Calculated properties

* Cd2AsBr, sheet, two layers, turned 180°, Cd over Br: PBE+D3(BJ) bilayer E_bind per unit area 0.270 J/m²
* SnS2, 2D slab: MS2 IP 7.0 eV
* Si3GeSn2 (I-4m2): GFN1-xTB (tight binding) average volume per atom 26 Å³/atom
* Zn2PBr, 2D slab, parallel bilayer, Br-on-Br stacking: RPBE (remark: doubtful) electron affinity 4.0 eV
* GeSb2S4, 2D slab: LDA E_form -0.3 eV/atom
* ZrHfO4 (Pc): PBEsol (remark: doubtful: it includes the strain energy of another functional's geometry) E_form -3.6 eV/atom
* Mg4SSe2Te (I-42m): LDA calculated bandgap energy 2.1 eV
* AlAg2Sc (Fm-3m): PBEsol a 6.509 Å, ρ 6.928 g/cm³, average nearest-neighbor distance 2.819 Å, average distance between Al and its 8 nearest neighbours 2.819 Å [lab value: a = 6.564 Å]
* MoWHf2Si4 (Pmm2): PBE average volume per atom 16 Å³/atom
* BiLaTe2F2 (P3m1), (1,1) superlattice: r2SCAN directionally averaged hole effective mass (harmonic mean) 0.993 m₀
* ZrTiSi (Cmcm): PBEsol average volume per atom 17 Å³/atom
* H2CaCdO2Cl2 (P3m1), (1,1) superlattice: r²SCAN+D3(BJ) calculated bandgap energy 3.9 eV